* elpasolite K₂LiAlH₆: WC calculated width of the largest electronic gap close to EF 2.356 eV, calculated gap between the highest occupied and lowest unoccupied levels 2.356 eV
* LaPd₃S₄ (Pm-3n), neutral S antisite on the Pd site (S(Pd)), supercell size: 32 atoms: HSE06 calculated width of the largest electronic gap close to EF 0.335 eV, calculated gap between the highest occupied and lowest unoccupied levels 0.000 eV
* BeCu₂I₄ (I-42m), neutral I self-interstitial (Iᵢ), supercell size: 35 atoms: WC calculated width of the largest electronic gap close to EF 1.627 eV, calculated gap between the highest occupied and lowest unoccupied levels 0.025 eV
* La₃MnGaS₇ (P6₃), neutral O at an interstitial site (Oᵢ), supercell size: 24 atoms: MGGAC (remark: not the ground state) calculated width of the largest electronic gap close to EF 1.829 eV, calculated gap between the highest occupied and lowest unoccupied levels 1.829 eV
* Be₂Si₂PAs₃ (C2), Ge-for-As substitution (Ge(As)) (site 1 of 2), x_Ge = 6.67%: HSE06 calculated width of the largest electronic gap close to EF 1.154 eV, calculated gap between the highest occupied and lowest unoccupied levels 0.000 eV
* Mg₂Cd₅STe₆ (Cm), neutral Te-site vacancy (V(Te)) (site 1 of 6), supercell size: 28 atoms: PBEsol calculated width of the largest electronic gap close to EF 1.077 eV, calculated gap between the highest occupied and lowest unoccupied levels 1.077 eV
* Li₄SSe (P4/mmm), N-for-S substitution (N(S)), 1/4 substitution: HSE06 (remark: doubtful) calculated width of the largest electronic gap close to EF 1.551 eV
* high-temperature BaSiO₃, Ge-for-Si substitution (Ge(Si)), 1/8 substitution: PBEsol (remark: doubtful: the cell isn't fully relaxed) calculated width of the largest electronic gap close to EF 4.446 eV, calculated gap between the highest occupied and lowest unoccupied levels 4.446 eV
* SiP, As-for-Si substitution (As(Si)) in a sheet, 1/32 substitution: HSE06 calculated width of the largest electronic gap close to EF 1.807 eV, calculated gap between the highest occupied and lowest unoccupied levels 0.000 eV
* LiSc₂BiO₆ (R3), Sb-for-Bi substitution (Sb(Bi)), x_Sb = 25%: TASK calculated width of the largest electronic gap close to EF 3.357 eV, calculated gap between the highest occupied and lowest unoccupied levels 3.357 eV
* kesterite Cu₂ZnSnS₄, Ca-for-Zn substitution (Ca(Zn)), 1/4 substitution: HSE06 calculated width of the largest electronic gap close to EF 1.400 eV, calculated gap between the highest occupied and lowest unoccupied levels 1.400 eV
* Ba₄BiI₅ (Immm): HSE06 calculated width of the largest electronic gap close to EF 1.855 eV, calculated gap between the highest occupied and lowest unoccupied levels 1.855 eV
* CaTiO₃ (Imma), F-for-O substitution (F(O)) (4-fold site), 1/24 substitution: HSE06 calculated width of the largest electronic gap close to EF 3.719 eV, calculated gap between the highest occupied and lowest unoccupied levels 0.000 eV; vs measured: undoped CaTiO3 (Pnma): band gap = 3.2 eV (powder, 295 K, UV-vis absorption)
* BaTiO₃ (Amm2), Au-for-Ti substitution (Au(Ti)), 1/6 substitution: HSE06 (remark: doubtful) calculated width of the largest electronic gap close to EF 1.790 eV; vs measured: undoped BaTiO3 (tetragonal, P4mm): band gap = 3.2 eV
* Ca₂SnO₄ (Pbam), Be-for-Sn substitution (Be(Sn)), 1/4 substitution: HSE06 calculated width of the largest electronic gap close to EF 1.927 eV, calculated gap between the highest occupied and lowest unoccupied levels 1.927 eV, net magnetic moment of the simulation cell (spin only) 2 μB, maximum atom-resolved spin moment 0.612 μB; vs measured: undoped Ca2SnO4 (Pbam): band gap = 5.05 eV
* MnS (I-4m2), Fe-for-Mn substitution (Fe(Mn)), 1/16 substitution: HSE12 (remark: doubtful) calculated width of the largest electronic gap close to EF 3.883 eV
* HgZn₆S₅Se₂ (R3m), neutral Se antisite on the S site (Se(S)) (site 2 of 5), supercell size: 42 atoms: HSE06 calculated width of the largest electronic gap close to EF 1.235 eV, calculated gap between the highest occupied and lowest unoccupied levels 1.235 eV
* ScInO₃ (R3), Sn-for-In substitution (Sn(In)) (site 1 of 2), 1/8 substitution: r²SCAN calculated width of the largest electronic gap close to EF 3.303 eV, calculated gap between the highest occupied and lowest unoccupied levels 0.000 eV
* layered LiNbO₂: HSE06 calculated width of the largest electronic gap close to EF 2.678 eV, calculated gap between the highest occupied and lowest unoccupied levels 2.446 eV
* Na₃Ba₃PBi₂ (P31m), neutral P self-interstitial (Pᵢ), supercell size: 27 atoms: PBEsol calculated width of the largest electronic gap close to EF 0.330 eV, calculated gap between the highest occupied and lowest unoccupied levels 0.000 eV
* ScBr₃, atomically thin sheet: PBEsol calculated width of the largest electronic gap close to EF 3.070 eV, calculated gap between the highest occupied and lowest unoccupied levels 3.070 eV
* YLuSc2O6 (R3), neutral Sc interstitial, 40-atom cell: HSE06 calculated width of the largest electronic gap close to EF 4.778 eV, calculated gap between the highest occupied and lowest unoccupied levels 0.000 eV
* Sc₃Ga₂Al₃N₈ (P3m1), Fe-for-Ga substitution (Fe(Ga)) (site 2 of 2), 1/6 substitution: DD-r2SCANH calculated width of the largest electronic gap close to EF 3.742 eV, calculated gap between the highest occupied and lowest unoccupied levels 3.742 eV, net magnetic moment of the simulation cell (spin only) 5 μB, maximum atom-resolved spin moment 3.967 μB
* B-V2O5 (C2/c), C substituting for O (site 1 of 3), 5% C: DD-r2SCANH calculated width of the largest electronic gap close to EF 1.639 eV, calculated gap between the highest occupied and lowest unoccupied levels 1.639 eV, net magnetic moment of the simulation cell (spin only) 2 μB, maximum atom-resolved spin moment 0.850 μB; vs measured: undoped V2O5 (orthorhombic layered (Pmmn)): optical gap = 2.38 eV (optical reflectance)
* InSb₅Se₄Te₅, atomically thin sheet: HSE06 calculated width of the largest electronic gap close to EF 0.967 eV, calculated gap between the highest occupied and lowest unoccupied levels 0.967 eV
* InGa6P7 (R3m): r2SCAN+rVV10 calculated width of the largest electronic gap close to EF 1.519 eV, calculated gap between the highest occupied and lowest unoccupied levels 1.519 eV
* CdZn7S7Se (Pm), neutral S vacancy (site 1 of 7), 32-atom cell: DD-RSH-CAM calculated width of the largest electronic gap close to EF 2.753 eV, calculated gap between the highest occupied and lowest unoccupied levels 2.753 eV
* wolframite-type ScNbO₄: r2SCAN-L calculated width of the largest electronic gap close to EF 3.693 eV, calculated gap between the highest occupied and lowest unoccupied levels 3.693 eV; vs measured: band gap = 4.8 eV (monoclinic wolframite-type, powder, UV-vis diffuse reflectance)
* Ba₃YSb₃ (C2/c), Rb-for-Ba substitution (Rb(Ba)) (4-fold site), 1/12 substitution: LDA calculated width of the largest electronic gap close to EF 0.323 eV, calculated gap between the highest occupied and lowest unoccupied levels 0.000 eV
* LaBi₂O₄I (P4/mmm): LDA calculated width of the largest electronic gap close to EF 0.873 eV, calculated gap between the highest occupied and lowest unoccupied levels 0.873 eV
* AcHO₂ (P2₁), Lu-for-Ac substitution (Lu(Ac)), 1/8 substitution: PBEsol calculated width of the largest electronic gap close to EF 3.517 eV, calculated gap between the highest occupied and lowest unoccupied levels 3.517 eV
* InGa₃Al₃P₇ (R3m): PBEsol (remark: doubtful: it relaxed to a cell whose proportions differ from the given one's by over 8%) calculated width of the largest electronic gap close to EF 1.085 eV, calculated gap between the highest occupied and lowest unoccupied levels 1.085 eV